First-principles data

| Formula | Space group | expt. | Functional | Remark | Result |
|---|---|---|---|---|---|
| WTe₂ (tungsten telluride) | P-6m2 | WTe2 (orthorhombic, Pmn21): density 9.44 g/cm³ | r2SCAN+rVV10 | - | density 9.154 g/cm³; mean distance to the nearest neighbour 2.722 Å; lattice constant a 3.538 Å; lattice constant c 22.05 Å; mean distance from the W site to its 6 nearest neighbours 2.722 Å |
| Y2Sc2CAs2 | I4/mmm | - | SCAN | doubtful: it includes the strain energy of another functional's geometry | formation energy -1.20 eV/atom |
| As2Se3 | C2/m | volume 23.13 Å³/atom (diffraction) | HSE06+D3(BJ) | - | volume 22.3 Å³/atom |
| CuK₄CsO₂S | P4/mmm | - | HISS+SOC | - | elastic Debye temperature 228.3 K |
| Ni₃Fe₃Sb₂As | P-6 | - | PET-OMat-S (machine-learned potential) | not the ground state | volume 14.8 Å³/atom |
| GaInMg₂Ag₄ | P4/mmm | - | PET-OMat-S (machine-learned potential) | - | lowest optical phonon at the zone centre (negative if imaginary) 19.81 cm⁻¹ |
| ordered PbGe₀.₅Si₀.₅ | P3m1 | - | optB88-vdW | doubtful: it includes the strain energy of another functional's geometry | formation energy 0.36 eV/atom |
| wurtzite CdO | P63mc | - | hybrid DFT (HSE06) | - | lowest optical phonon at the zone centre (negative if imaginary) 62.70 cm⁻¹ |